| compound | symmetry | case | method | remark | result | experiment |
|---|---|---|---|---|---|---|
| cubic zirconium dioxide | Fm-3m, cubic | - | PBE | - | second-order elastic constant C44 60.15 GPa; Hill-averaged Poisson ratio 0.310; longitudinal sound velocity v_l (polycrystalline) 7.817 km/s; polycrystalline shear wave velocity 4.104 km/s; elastic Debye temperature θ_D 611.3 K | C44 = 60 GPa (cubic, single crystal, Y2O3-stabilised, 4-20 wt% Y2O3), Poisson's ratio = 0.31 (cubic, 298 K); ZrO2 (phase not stated): longitudinal speed of sound = 7020 m/s (ceramic, sample density 5.70 g/cm3), transverse speed of sound = 3660 m/s (ceramic, sample density 5.70 g/cm3) |
| Ti4In2CO | P-3m1, trigonal | - | MACE-MPA-0 (machine-learned potential) | - | second-order elastic constant C44 64.61 GPa | - |
| TaSiC2 | P63mc, hexagonal | - | PET-OMat-S (machine-learned potential) | - | second-order elastic constant C44 44.15 GPa | - |
| wurtzite gallium phosphide | P63mc, hexagonal | - | PET-OMat-S (machine-learned potential) | - | second-order elastic constant C44 39.48 GPa | - |
| tin disulfide (SnS2) | Fd-3m, cubic | - | PBEsol | - | second-order elastic constant C44 34.67 GPa; Hill-averaged Poisson ratio 0.230; longitudinal sound velocity v_l (polycrystalline) 4.205 km/s; polycrystalline shear wave velocity 2.490 km/s; elastic Debye temperature θ_D 288.2 K | - |
| ZrSn3Se8 | R-3m, rhombohedral | in the unit cell of ZrSn3S8 | PET-OMAD-S (machine-learned potential) | - | second-order elastic constant C44 22.55 GPa | - |
| TaZn3 | Pm-3m, cubic | - | PBEsol | - | second-order elastic constant C44 103.4 GPa; Hill-averaged Poisson ratio 0.267; longitudinal sound velocity v_l (polycrystalline) 4.882 km/s; polycrystalline shear wave velocity 2.752 km/s; elastic Debye temperature θ_D 373.9 K | - |
| B2AlN3 | I-4m2, tetragonal | - | MACE-MPA-0 (machine-learned potential) | - | second-order elastic constant C44 205.8 GPa | - |
| fcc titanium | - | - | LDA | - | second-order elastic constant C44 59.11 GPa | - |
| matlockite (PbFCl) | P4/nmm, tetragonal | - | SevenNet-l3i5 (machine-learned potential) | - | second-order elastic constant C44 13.74 GPa; Hill-averaged Poisson ratio 0.333; longitudinal sound velocity v_l (polycrystalline) 2.961 km/s; polycrystalline shear wave velocity 1.481 km/s; elastic Debye temperature θ_D 178.9 K | - |
| Ti2TaMoAl12 | P4/mmm | - | EAM (force field) | doubtful: it relaxed to a cell whose proportions differ from the given one's by over 8% | second-order elastic constant C44 29.35 GPa; Hill-averaged Poisson ratio 0.361; longitudinal sound velocity v_l (polycrystalline) 4.628 km/s; polycrystalline shear wave velocity 2.155 km/s; elastic Debye temperature θ_D 281.7 K | - |
| Li6SnWS8 | P-42m, tetragonal | in the unit cell of Li6GeWS8 | PBE | - | second-order elastic constant C44 1.39 GPa | - |
| GaAl2As2Sb | P3m1, trigonal | in the unit cell of GaAl2P2Sb | LDA | doubtful: differences from other cells or methods may come from unequal k-meshes, smearings or other settings | second-order elastic constant C44 30.55 GPa | - |
| Al3PAs2 | P3m1 | - | PET-OMAD-S (machine-learned potential) | - | second-order elastic constant C44 32.78 GPa; Hill-averaged Poisson ratio 0.279; empirical-model Hv 5.653 GPa; longitudinal sound velocity v_l (polycrystalline) 6.095 km/s; polycrystalline shear wave velocity 3.375 km/s; elastic Debye temperature θ_D 399.3 K | - |
| AuIn2 | Fm-3m, cubic | - | r2SCAN | - | second-order elastic constant C44 25.70 GPa; Hill-averaged Poisson ratio 0.354; longitudinal sound velocity v_l (polycrystalline) 3.154 km/s; polycrystalline shear wave velocity 1.500 km/s; elastic Debye temperature θ_D 175.0 K | Debye temperature = 187 K (CaF2 type, calorimetric, extrapolated to 0 K) |
| Ga5Sb4As | I-4m2 | - | PET-MAD-S 1.6 (machine-learned potential) | - | second-order elastic constant C44 41.51 GPa; Hill-averaged Poisson ratio 0.244; empirical-model Hv 4.819 GPa; longitudinal sound velocity v_l (polycrystalline) 4.148 km/s; polycrystalline shear wave velocity 2.415 km/s; elastic Debye temperature θ_D 263.8 K | - |
| body-centered tetragonal zinc oxide | - | - | PET-OMat-S (machine-learned potential) | - | second-order elastic constant C44 33.67 GPa; Hill-averaged Poisson ratio 0.367; longitudinal sound velocity v_l (polycrystalline) 5.659 km/s; polycrystalline shear wave velocity 2.593 km/s; elastic Debye temperature θ_D 370.1 K | ZnO (P63mc): Poisson's ratio = 0.345 (isotropic average of measured elastic constants), longitudinal speed of sound = 6.4 km/s (300 K), transverse speed of sound = 2.945 km/s (300 K), Debye temperature = 416 K |
| In5Al2N7 | R-3m, rhombohedral | - | PET-MAD-S 1.6 (machine-learned potential) | - | second-order elastic constant C44 108.4 GPa; Hill-averaged Poisson ratio 0.270; longitudinal sound velocity v_l (polycrystalline) 6.812 km/s; polycrystalline shear wave velocity 3.823 km/s; elastic Debye temperature θ_D 563.6 K | - |
| Hf2Ge2SeS | P4mm, tetragonal | - | PET-OMAD-S (machine-learned potential) | - | second-order elastic constant C44 69.04 GPa | - |
| hexagonal gallium nitride | - | - | PET-MAD-S 1.6 (machine-learned potential) | - | second-order elastic constant C44 93.65 GPa; Hill-averaged Poisson ratio 0.257; empirical-model Hv 16.52 GPa; longitudinal sound velocity v_l (polycrystalline) 7.398 km/s; polycrystalline shear wave velocity 4.231 km/s; elastic Debye temperature θ_D 622.4 K | C44 = 101 GPa (wurtzite), Poisson's ratio = 0.183 (298 K), Knoop hardness = 10.8 GPa (wurtzite, 300 K), longitudinal speed of sound = 7.799 km/s (single crystal, average of measured single-crystal elastic constants), transverse speed of sound = 4.444 km/s (single crystal, average of measured single-crystal elastic constants), Debye temperature = 600 K (298 K) |
| rutile SnO2 | P42/mnm | - | PET-OMAD-S (machine-learned potential) | - | second-order elastic constant C44 87.47 GPa; Hill-averaged Poisson ratio 0.381; longitudinal sound velocity v_l (polycrystalline) 5.980 km/s; polycrystalline shear wave velocity 2.619 km/s; elastic Debye temperature θ_D 382.7 K | C44 = 103.1 GPa (single crystal, 300 K), Poisson's ratio = 0.29 (single crystal, Voigt-Reuss-Hill average of ultrasonic elastic constants), longitudinal speed of sound = 7.062 km/s (rutile, 298 K, Hill average from single-crystal constants, ultrasonic pulse), transverse speed of sound = 3.84 km/s (rutile), Debye temperature = 563 K (rutile) |
| WCrO6 | P6/mmm, hexagonal | - | PET-OMat-S (machine-learned potential) | - | second-order elastic constant C44 40.66 GPa; Hill-averaged Poisson ratio 0.220; longitudinal sound velocity v_l (polycrystalline) 6.884 km/s; polycrystalline shear wave velocity 4.124 km/s; elastic Debye temperature θ_D 551.1 K | - |
| KScRu2O6 | P4/mmm, tetragonal | - | MACE-MPA-0 (machine-learned potential) | - | second-order elastic constant C44 2.19 GPa; Hill-averaged Poisson ratio 0.446 | - |
| SiGe | P3m1 | - | SevenNet-l3i5 (machine-learned potential) | - | second-order elastic constant C44 36.61 GPa | - |